Calculated properties

Calculations on hexagonal titanium cobalt aluminum nitride Ti4CoAlN2 (P-6m2, no. 187) with PET-OMat-S (machine-learned potential) yield a lowest optical phonon at the zone centre (negative if imaginary) of 79.85 cm⁻¹. Calculations on monoclinic In2Ga3AlAs5P (Cm, no. 8) with MACE-MPA-0 (machine-learned potential) yield a longitudinal speed of sound in a polycrystal of 4.549 km/s, a transverse speed of sound in a polycrystal of 2.441 km/s and an elastic Debye temperature of 277.2 K. With GLLB-SC, we obtain for SnGeSeTe (P21/m) a calculated smallest direct gap of 0.818 eV. With SevenNet-0 (machine-learned potential), we obtain for CoNi2Si6 (Immm) a formation energy of -0.42 eV/atom. Calculations on a neutral vanadium-site vacancy (v_V) in monoclinic gallium vanadium telluride GaVTe4 (P2/m, no. 10) (24-atom cell, from the pure elements) with MACE-MPA-0 (machine-learned potential) (remark: doubtful: it includes the strain energy of another functional's geometry) yield a formation energy of 1.61 eV. Calculations on monoclinic Ti3Co2NiGeSi2 (Pm, no. 6) with GGA-PBE yield a density of states within about 0.4 eV of the Fermi level of 0.804 states/eV per atom and an energy of mixing from Ti3Co3GeSi2 and Ti3Ni3GeSi2 in the P-6 structure of 3.992 meV/atom. With B3LYP, we obtain for a nanosheet of monoclinic zirconium tin sulfide ZrSnS4 (P2/m, no. 10) (2 layers) an electron affinity of 5.96 eV. Calculations on a neutral H interstitial (H_i) in monoclinic MgC4H4O4 (C2, no. 5) (26-atom cell, from the pure elements) with GGA-PBE (remark: doubtful: it includes the strain energy of another functional's geometry) yield a formation energy of 2.33 eV. Calculations on a neutral Pt-site vacancy (V_Pt) in orthorhombic ruthenium platinum oxide RuPtO4 (Cmmm, no. 65) (24-atom cell, from the pure elements) with GGA-PBE (remark: doubtful: it includes the strain energy of another functional's geometry) yield a formation energy of 1.66 eV. Calculations on ZrSi5N8 (I-4) with LDA yield a calculated widest gap near the Fermi level of 3.124 eV and a calculated gap between filled and empty levels of 3.124 eV. Calculations on rhombohedral Zr2CSe (R-3m, no. 166) with GGA-PBE (remark: doubtful) yield a density of states within about 0.4 eV of the Fermi level of 0.311 states/eV per atom. With GGA-PBEsol, we obtain for the rhombohedral CSi3(11-20) surface (R3m, no. 160) (10.0 Å film) a work function of 4.75 eV. Calculations on the (001) surface of AgCuSn (I4/mmm) (6.3 Å film) with r²SCAN yield a mean distance to the nearest neighbour of 2.687 Å, a distance between the film's outermost nuclei of 3.504 Å and a shortest distance between two atoms of 2.666 Å. With PBE+D3(BJ), we obtain for a sheet of Bi2TeSe2 (C2/m) (1 layer) a cleavage energy of 0.42 J/m2. Calculations on TaGa2Ag (Fmmm) with GGA-PBE yield a volume of 17.1 Å³/atom. Calculations on a neutral Cu interstitial in Pt4SSe3Te4 (P3m1) (36-atom cell, from the pure elements) with PET-MAD-S 1.6 (machine-learned potential) (remark: doubtful: it includes the strain energy of another functional's geometry) yield a formation energy of 1.08 eV. Calculations on orthorhombic ruthenium cobalt iridium silicide RuCoIr2Si8 (Cmmm, no. 65) with MACE-MPA-0 (machine-learned potential) yield a volume of 14.9 Å³/atom. When Ni3Sn2S2 (R-3m) is measured, the volume is 16.25 Å³/atom (diffraction). With RPBE, we obtain for rhombohedral nickel tin sulfide Ni3Sn2S2 (R-3m, no. 166) a volume of 17.6 Å³/atom. With r2SCAN+rVV10, we obtain for the rhombohedral ordered In0.4Ga0.2Al0.4As(11-20) surface (R3m, no. 160) (6.2 Å film) an electron affinity of 4.71 eV. Calculations on the tetragonal ordered Sr0.5Ca0.5TiO3(100) surface (I-42m, no. 121) (10.8 Å film) with GGA-PBE yield an electron affinity of 3.60 eV. Calculations on a neutral Rb vacancy in RbKH2 (R-3m) (28-atom cell) with PBE+D3 yield a net spin moment of the cell of 1 μB and a largest spin moment on one atom of 0.089 μB. With GGA-PBEsol, we obtain for a neutral N-site vacancy (V_N) (next to 3 Al and 1 In) in trigonal InAl2N2P (P3m1, no. 156) (24-atom cell) a density of states within about 0.4 eV of the Fermi level of 0.178 states/eV per atom. With GGA-PBEsol, we obtain for the PdCoO2 delafossite(11-20) surface (8.6 Å film) (remark: doubtful: it includes the strain energy of another functional's geometry) a surface energy of 1.77 J/m2. Calculations on SnSi3 (P3) with GGA-PBE yield a lattice constant a of 7.019 Å, a lattice constant c of 6.687 Å, a density of 3.544 g/cm³, a mean distance to the nearest neighbour of 2.430 Å and a mean distance from Sn to its 4 nearest neighbours of 2.645 Å.